Computed values

Within MACE-MPA-0+D3(BJ) (machine-learned potential), titanium dioxide (TiO2) (#59) is found to have a volume of 11.7 Å³/atom. In experiments on TiO2 (P42/mnm), the volume is 10.39 Å³/atom (300 K, diffraction).
copper zinc zirconium selenide (Cu2ZnZrSe4) (#82) was studied in r2SCAN, where its volume equals 23.1 Å³/atom.
Within PET-OMat-S (machine-learned potential), Al2 Cu2 Ir1 Mo2 Ni1 (#115) (remark: doubtful: it relaxed to a cell whose proportions differ from the given one's by over 8%) is found to have a volume of 13.7 Å³/atom.
rubidium lithium indium chloride (RbLi2InCl6) (#148) was studied in PBEsol, where its volume equals 27.3 Å³/atom.
Hg3Zn3SeS3Te2 (Cm) was studied in PBEsol, where its volume equals 25.5 Å³/atom.
Within vdW-DF3-opt2, As2 Ge2 O1 (#36) is found to have a volume of 21.0 Å³/atom.
Ga2 Mg1 S3 Se1 (#1) was studied in r2SCAN, where its volume equals 23.1 Å³/atom.
wurtzite-stannite copper zinc silicon sulfide (at 5 GPa) was studied in r2SCAN, where its volume equals 17.0 Å³/atom. Experimentally, Cu2ZnSiS4 (Pmn21) at ambient pressure has a volume of 18.26 Å³/atom (296 K, diffraction).
Within PBEsol, CsSrInI6 (P312) is found to have a volume of 51.2 Å³/atom.
NaSe (P63/mmc) was studied in vdW-DF3-opt1, where its volume equals 24.6 Å³/atom.
Within PBEsol, the Au-Ag-Sn-In compound Au2AgSn3In2 (#115) is found to have a volume of 21.8 Å³/atom.
Cd2 Ga1 Na1 S1 Se3 (#8) was studied in PBEsol, where its volume equals 26.4 Å³/atom.
Within TM, Ti6GeSi2 (P-62m) is found to have a volume of 15.7 Å³/atom.
the Sr-Cu-Sn compound SrCuSn3 (#107) was studied in LDA, where its volume equals 24.3 Å³/atom.
Within PBEsol, TaNb2Au6 (R-3m) (at 4 GPa) is found to have a volume of 16.5 Å³/atom.
Within r2SCAN, the Pd-In compound Pd2In3 (#164) (uniaxial strain ε = -1.2% along [0001]) is found to have a volume of 19.9 Å³/atom.
yttrium zirconium nitride (YZr2N3) (#139) (-1% (001) biaxial strain) was studied in r²SCAN+SOC, where its volume equals 12.6 Å³/atom.
As4 Ga7 Sb3 (#160) (at 4 GPa) was studied in MACE-MPA-0 (machine-learned potential), where its volume equals 24.6 Å³/atom.
alpha-titanium (#194) (uniaxial strain ε = -1.6% along [1-100]) was studied in MEAM (force field), where its volume equals 17.5 Å³/atom. As measured, unstrained Ti (P63/mmc) has a volume of 17.66 Å³/atom (diffraction).
tin lead selenide (SnPb5Se6) (#162) was studied in PET-OMat-S (machine-learned potential), where its volume equals 30.1 Å³/atom.
Within rVV10, S2 Se4 Sn3 (#8) (+1% (001) biaxial strain) is found to have a volume of 26.2 Å³/atom.
Within PET-MAD-S 1.6 (machine-learned potential), PbCdSn2Se4 (P2/m) (-0.75% uniaxial strain along [100]) is found to have a volume of 26.8 Å³/atom.
Ge3Si (Pmma) (-3% biaxial strain in the (010) plane) was studied in Tersoff (force field), where its volume equals 20.9 Å³/atom.
silver yttrium telluride (AgYTe2) (#160) was studied in vdW-DF2, where its volume equals 40.1 Å³/atom.